DFT results

DD-PBE0 on r²SCAN+rVV10 geometries gives rutile TiO2 with 2 Al for Ti and 2 interstitial H in 8 formula units (lowest arrangement found, stress-free, space group P1) (remark: not checked against measurements) a theoretical energy gap of 4.0 eV.
HSE06 gives Pca2₁ ZrO2 with 6.25% Sb on cation sites, compensated by vacancies on 1.56% of O sites (relaxed lattice parameters and positions (zero stress), one Zr30Sb2O63 SQS, no configurational averaging) (remark: not checked against measurements) a theoretical energy gap (counting any defect levels) of 3.4 eV.
HSE06 on r²SCAN+rVV10 geometries gives BaTiO3 perovskite (2 Y_Ba + 1 Ba vacancy per 8 f.u.) (lowest in energy of the arrangements tried, relaxed to σij = 0, P4mm space group) (remark: not checked against measurements; functionals give different forms of the perovskite cell) a theoretical energy gap of 3.5 eV.
r²SCAN+rVV10 predicts that P42/nmc tetragonal ZrO2 containing 6.25% gallium and 6.25% niobium on the metal sites (relaxed lattice parameters and positions (zero stress), one Zr28Ga2Nb2O64 SQS, no configurational averaging) (remark: not checked against measurements) has a theoretical energy gap (counting any defect levels) of 3.6 eV.
DD-PBE0 on r²SCAN+rVV10 geometries gives TiO2:Al,F (rutile, 1 Al_Ti + 1 F_O in 8 f.u.) (stress-free Cm structure, most stable atomic arrangement found) (remark: not checked against measurements) a theoretical energy gap of 3.5 eV.
HSE06 on r²SCAN+rVV10 geometries gives AlN, layered hexagonal, buckling suppressed by constraint, In dopant on 8.33% of cation sites (wz (0001) in-plane lattice, ε∥ = +3%, 1 SQS, Al44In4N48) (remark: this method missed its lab check) a theoretical energy gap (counting any defect levels) of 4.1 eV.
rev-vdW-DF2 predicts that an AbbA CaB-stacked parallel PtSe2-on-GaSe heterobilayer (stacking order: bottom → top, anions: uppercase, in-plane lattices: strained to match) (remark: not checked against measurements) has a theoretical energy gap of 1.1 eV.
r²SCAN+rVV10 gives the 180° domain wall on the (10-10) plane in wurtzite InN (zigzag-type domain wall, IDB* configuration, strained biaxially by -2% transverse to the polar axis) (remark: not checked against measurements; one structure has almost no gap; small changes of the gap are unreliable) a theoretical energy gap (of a single domain, on the supercell's k-mesh) of 0.0 eV, a theoretical energy gap (with the walls, on the supercell's k-mesh) of 0.1 eV, an E_VBM − E_VBM(single domain) of 0.01 eV and a conduction band edge energy referenced to the single-domain conduction band edge of 0.05 eV.
HSE06 on r²SCAN+rVV10 geometries predicts that polar orthorhombic (Pca21) ZrO2 with N on 3.12% of the anion sites and compensating vacancies on 1.56% of the O sites (epitaxial (001) film, in-plane biaxial strain of 0%, Zr32O61N2 supercell) (remark: not checked against measurements) has a theoretical energy gap (counting any defect levels) of 4.6 eV.
LDA predicts that wurtzite GaN with Li on 12.5% of the cation sites and Nb on 12.5% of the cation sites (stress-free, one quasi-random Ga36Li6Nb6N48 cell) (remark: the same calculation in HSE06 missed its lab check) has a theoretical energy gap (counting any defect levels) of 0.2 eV.
HSE06 on r²SCAN+rVV10 geometries gives yttrium-doped wurtzite AlN (16.7% of cation sites) ((0001) film, in-plane biaxial strain +3%, a single quasi-random Al40Y8N48 configuration, best (lowest) unconstrained path found for reversing P in 48 f.u.) a theoretical energy gap (at the transition state) of 3.9 eV.
r²SCAN+rVV10 gives Be-doped tetragonal (P42/nmc) ZrO2 with Be on 3.12% of cation sites and compensating vacancies on 1.56% of O sites (relaxed lattice parameters and positions (zero stress), one Zr31BeO63 SQS, no configurational averaging) (remark: not checked against measurements) a theoretical energy gap (counting any defect levels) of 4.5 eV.
HSE06 on r²SCAN+rVV10 geometries gives Pca2₁ ZrO2 with 6.25% Gd on cation sites, compensated by vacancies on 1.56% of O sites ((001) film, -3% epitaxial strain, one Zr30Gd2O63 SQS supercell) (remark: not checked against measurements; 4f levels left out) a theoretical energy gap (counting any defect levels) of 5.2 eV.
HSE06 gives Pca2_1 ZrO2:(Al,Ge) with 6.25% Al and 3.12% Ge on the cation sublattice and 1.56% charge-compensating V_O on the O sublattice (relaxed lattice parameters and positions (zero stress), one Zr29Al2GeO63 SQS, no configurational averaging) (remark: not checked against measurements; the polar phase is strongly distorted) a theoretical energy gap (counting any defect levels) of 5.2 eV.
HSE06 on r²SCAN+rVV10 geometries gives polar o-ZrO2 with 3.12% of the cations replaced by Ti (σ = 0, one Zr31TiO64 SQS supercell, coherent polarization reversal with polar/spacer layer exchange) (remark: the band's highest image may be no saddle; another path to the same state is lower) a theoretical energy gap (at the transition state) of 5.3 eV.
r²SCAN gives AlN, layered hexagonal, buckling suppressed by constraint, Lu dopant on 33.3% of cation sites (wz (0001) in-plane lattice, ε∥ = -1%, 1 SQS, Al32Lu16N48) (remark: the same calculation in HSE06 missed its lab check) a theoretical energy gap (counting any defect levels) of 2.0 eV.
LDA predicts that polar orthorhombic (Pca21) ZrO2 with K on 6.25% of the cation sites and compensating vacancies on 4.69% of the O sites (stress-free, one quasi-random Zr30K2O61 cell) (remark: not checked against measurements; a more distorted form of the stress-free polar phase is lower) has a theoretical energy gap (counting any defect levels) of 3.5 eV.
GGA-PBEsol gives Pca2₁ ZrO2 with 6.25% Sc on cation sites, compensated by vacancies on 1.56% of O sites (-3% biaxial strain relative to the polar phase's (001) plane, lowest-energy orientation for this phase, one Zr30Sc2O63 SQS cell) (remark: not checked against measurements) a theoretical energy gap (counting any defect levels) of 3.4 eV.
HSE06 on r²SCAN+rVV10 geometries gives tetragonal (P42/nmc) ZrO2 with Ca on 9.38% of the cation sites and compensating vacancies on 4.69% of the O sites (stress-free, one quasi-random Zr29Ca3O61 cell) (remark: not checked against measurements) a theoretical energy gap (counting any defect levels) of 5.6 eV.
LDA predicts that tetragonal (P42/nmc) HfO2 with Y on 12.5% of the cation sites, Ti on 6.25% of the cation sites and compensating vacancies on 3.12% of the O sites (stress-free, one quasi-random Hf26Y4Ti2O62 cell) (remark: not checked against measurements; the tetragonal cell is distorted, and is tetragonal only on average) has a theoretical energy gap (counting any defect levels) of 3.2 eV.
RPBE//rev-vdW-DF2 gives BN (P-6m2, #187) (remark: on a k-mesh that can miss the band edges) a theoretical energy gap of 4.5 eV. In the lab, BN (P-6m2) shows an optical gap of 6.04 eV (deep-UV cryogenic micro-photoluminescence of the exciton).
r²SCAN gives zb-AlN:Lu with Lu on 41.7% of cation sites (relaxed lattice parameters and positions (zero stress), one Al28Lu20N48 SQS, no configurational averaging) (remark: the same calculation in HSE06 missed its lab check) a theoretical energy gap (counting any defect levels) of 3.0 eV.
HSE06 on r²SCAN+rVV10 geometries predicts that Y/F co-doped HfO2 (antipolar o-phase, Pbca, 6.25% Y on cation sites, 3.12% F on anion sites) (relaxed lattice parameters and positions (zero stress), one Hf30Y2O62F2 SQS, no configurational averaging) (remark: not checked against measurements) has a theoretical energy gap (counting any defect levels) of 6.0 eV.
PBEsol with spin-orbit coupling predicts that 1L-In2S3 (α-In2Se3 type) (subjected to +2% biaxial strain, after structural optimization of a polar input geometry, tetracoordinate metal beneath hexacoordinate metal) (remark: not checked against measurements) has a theoretical energy gap of 1.1 eV.